Compound; Symmetry; System; Functional; Remark; Result; observed
anatase-type SnO2; I41/amd; -; HSEsol; -; calculated band-gap energy 3.20 eV; SnO2 (rutile, P42/mnm): band gap 3.7 eV
ScAlGa2N4; R3m; -; PBE; -; electron effective mass m* 0.37 m_e; -
orthorhombic tridymite (silicon dioxide); C2221; +1% [100] uniaxial strain, lateral dimensions fixed; PBE; doubtful; m_h* (harmonic average over directions) 2.346 m_e; -
In2NP; P3m1; -; PET-OMat-S (machine-learned potential); -; minimum optical phonon frequency ω_min at the Γ point (imaginary modes negative) 55.60 cm⁻¹; -
hexagonal copper monoselenide; -; -; PBEsol; -; DOS near E_F (about ±0.4 eV) 0.331 states/eV per atom; -
GeBi4Te7; P-3m1; external pressure of 4 GPa; LDA; -; m_h* (harmonic average over directions) 0.034 m_e; -
CoPdNi; P3m1; -; PBE; -; "DOS near E_F (about ±0.2 eV) 1.274 states/eV per atom; avg. Fermi velocity v_F 2.916 10⁵ m/s; spin polarization P close to the Fermi level -72.87 %; largest on-site spin moment 1.865 Bohr magnetons"; -
Pb2TiMnO6; P4/mmm; -; PET-OMat-S (machine-learned potential); -; "shear modulus (VRH average) 83.59 GPa; Hill-averaged Young's modulus 212.1 GPa; elastic constant C11 237.8 GPa; elastic constant C12 107.5 GPa; elastic constant C13 104.9 GPa; elastic constant C33 266.3 GPa"; -
TaVN2; P-6m2; (0001) plane strained biaxially by -1%; PET-OMAD-S (machine-learned potential); -; "energy relative to the unstrained structure 4.195 meV atom⁻¹; average in-plane stress (tensile positive) -7.062 GPa"; -
manganese(II) telluride (MnTe); P63/mmc; (0001) plane strained biaxially by +2%; AM05; -; calculated band-gap energy 0.00 eV; MnTe (P63/mmc): band gap 1.3 eV (roughly, an indirect gap, at liquid-helium temperature, on a bulk sample)
CdZnSe2; P-4m2; -; optB88-vdW; -; calculated lowest direct band-gap energy E_dir 0.605 eV; CdZnSe2 (alloy, F-43m): band gap 2.1 eV (experimental value quoted from Adachi's 2009 compilation)
rock-salt sodium bromide; Fm-3m; -; PBEsol; -; "volumetric mass density 3.291 g/cm^3; mean nearest-neighbour distance 2.961 Å; a 5.922 Å; average nearest-neighbor distance at the 6-coordinate Na site 2.961 Å"; density 3.2 g/cm³ (cubic, 298 K), a = 5.972 Å (fcc, 298 K)